DFT results

## intermetallic YCrRh6 (P4/mmm)
r²SCAN results
formation energy: -0.27 eV per atom

## Zr5Se4 (zirconium selenide) (I4/m)
LAK results
remark: doubtful: it includes the strain energy of another functional's geometry
formation energy: -1.14 eV per atom

## intermetallic Nb4Ru5Ag (C2/m)
LDA results
remark: doubtful: it includes the strain energy of another functional's geometry
formation energy: -0.08 eV per atom

## NiSi2P3 (Cm), Cm ordering
r2SCAN+rVV10 results
remark: doubtful: it includes the strain energy of another functional's geometry
formation energy: -0.27 eV per atom

## Pb6ZnSTe6 (R3m)
WC results
remark: doubtful: it includes the strain energy of another functional's geometry
formation energy: -0.37 eV per atom

## intermetallic TaNi7 (P-6m2)
SCAN+rVV10 results
remark: doubtful: it includes the strain energy of another functional's geometry
formation energy: -0.08 eV per atom

## β-Ga2O3 (C2/m)
WC results
remark: doubtful: it includes the strain energy of another functional's geometry
formation energy: -1.86 eV per atom
measured: formation enthalpy = -1089 kJ/mol (298 K, Kubaschewski thermochemical tables)

## P2O3 (Cmc21)
HSE results
remark: doubtful: it relaxed to a cell whose proportions differ from the given one's by over 8%
formation energy: -1.59 eV per atom
measured: P4O6 (P21/m): formation enthalpy = -1600 kJ/mol, or -1.7 eV/atom (bomb combustion calorimetry)

## Sc8Te3Se (Amm2)
HSE results
remark: doubtful: it includes the strain energy of another functional's geometry
formation energy: -0.88 eV per atom

## intermetallic MgLaYAl (P-43m)
r²SCAN results
formation energy: -0.29 eV per atom

## intermetallic Au3Al (I4/mmm)
PET-OMAD-S (machine-learned potential) results
formation energy: -0.25 eV per atom

## Ni5InAs (P4/mmm)
LDA results
remark: doubtful: it includes the strain energy of another functional's geometry
formation energy: -0.20 eV per atom